Compound & Space group & Case & expt. & Functional & Remark & Result \\
\hline
VFe$_3$N & P4/mmm & -1% isotropic strain within the (110) plane & - & GGA-PBEsol & doubtful & magnetization M 0.73 μB per atom \\
ordered AlSe$_{0.75}$S$_{0.25}$ & P3m1 & - & - & MACE-MPA-0+D3(BJ) (machine-learned potential) & - & softest optical mode frequency at q = 0 (negative if unstable) 32.17 cm⁻¹ \\
ordered W$_{0.5}$Mo$_{0.5}$O$_3$ & - & freestanding sheet, -1.5% in-plane biaxial strain & - & GGA-PBE & doubtful & work function 7.89 eV \\
NaLaSeTe & R3m & - & - & GGA-PBE & - & formation energy per atom -1.57 eV/atom \\
VSe & Cmcm & - & VSe (P63/mmc): volume 16.59 Å³/atom (diffraction) & GGA-PBEsol & - & mean atomic volume 16.7 Å³/atom \\
FeZn & Pm-3m & - & - & optB86b-vdW & - & density of states within about 0.2 eV of the Fermi energy 1.095 states/eV per atom; average band velocity magnitude at E$_F$ 2.835 10⁵ m/s; spin polarization near the Fermi level -50.38 %; maximum site-projected spin moment 2.041 Bohr magnetons \\
rock-salt barium monotelluride & Fm-3m & - & - & GGA-PBE & doubtful; without LO-TO splitting & maximum zone-center phonon frequency (no LO-TO splitting) 89 cm⁻¹ \\
TiSi3O8 & I-42d & I212121 order & - & RPBE & doubtful: it includes the strain energy of another functional's geometry & ΔE relative to the P-4m2 configuration -13.92 meV/atom \\
HgZnBiBr & P3m1 & - & - & LAK & - & density of states within about 0.2 eV of the Fermi energy 0.171 states/eV per atom; average band velocity magnitude at E$_F$ 3.322 10⁵ m/s \\
MgSn$_3$O$_4$ & - & freestanding sheet & - & PBEsol+U & - & electron band mass 0.61 mₑ \\
ordered In$_{0.5}$Ga$_{0.5}$Te & I222 & +2% isotropic strain within the (010) plane & - & GGA-PBE & - & total energy per atom referenced to zero strain 2.920 meV/atom; avg. in-plane stress (+ = tension) 0.760 GPa \\
KBaSnBiO6 & F-43m & at 12 GPa & - & HSE & - & calculated minimum direct band gap 0.230 eV \\